DFT results

At the DFT (r2SCAN) level, alpha-quartz GeO2 shows a ΔEf of -1.76 eV atom⁻¹. Experimentally, it has a formation enthalpy of -1.9 eV/atom (298 K, thermochemical tables).
According to DFT (r2SCAN), Ga1 Mn2 Sn1 in I4mm has an atomic volume of 17.9 A^3/atom.
At the hybrid DFT (HSE06) level, NaReO4 in P21/c shows a calculated minimum vertical gap between the valence and conduction bands of 5.79 eV.
According to DFT (r2SCAN), the (111) surface of L12 ZrIr3 in Pm-3m has a surface energy of 2.59 J m⁻².
At the hybrid DFT (HSE06) level, calcite-type GaBO3 in R-3c shows an atomic volume of 8.6 A^3/atom. In the lab, it shows a volume of 8.53 Å³/atom (100 K, diffraction).
At the DFT (r2SCAN) level, Ba3 O7 Ti2 in I4/mmm shows a magnetic moment per atom of 0.00 μB/atom.
According to DFT (r2SCAN), B2 ScMg in Pm-3m has a shear modulus G of 32 GPa and an elastic modulus of 79 GPa.
At the HSE06+D3 level, (SeOF3)(PF6) in Pnma shows a calculated energy gap of 4.35 eV.
According to DFT (r2SCAN), YNiSb in F-43m has a theoretical density of 7.05 g/cc, an E_hull (compound itself excluded from the hull) of -57 meV atom⁻¹ and an atomization energy per atom of 4.76 eV atom⁻¹.
According to r2SCAN+rVV10, Br3 Cs1 Cu2 in Cmcm has a theoretical density of 4.96 g/cc, an E_hull (compound itself excluded from the hull) of 1 meV atom⁻¹ and an atomization energy per atom of 3.18 eV atom⁻¹.
According to DFT (r2SCAN), trigonal Tl2MoO4 has a magnetic moment per atom of 0.00 μB/atom.
At the DFT (r2SCAN) level, Al5 Co1 Fe4 in P4/mmm shows a ΔEf of -0.29 eV atom⁻¹.
According to r2SCAN+rVV10, the (011) surface of Na2LiP3O9·4H2O in P-1 has a surface energy of 0.38 J m⁻².
At the DFT (r2SCAN) level, H3 Li1 Pt1 in Pm-3m shows a ΔEf of -0.37 eV atom⁻¹.
At the r2SCAN+rVV10 level, an Ag2 Bi2 La1(111) slab in P4/nmm (remark: perhaps lowered by a distortion) shows a surface energy of 0.51 J m⁻².
At the DFT (r2SCAN) level, Fe7 Mn1 in I4/mmm shows a K0 of 157 GPa.